Computed values

Formula	Symmetry	Case	Theory	Remark	Maximum zone-center phonon frequency (no LO-TO splitting) [1/cm]	measured
boron arsenide (BAs)	#194	-1.5% isotropic strain within the (0001) plane	GFN1-xTB (tight binding)	without LO-TO splitting	929	unstrained BAs (zinc blende, F-43m): highest zone-centre phonon = 697.7 cm⁻¹ (single crystal, Raman spectroscopy)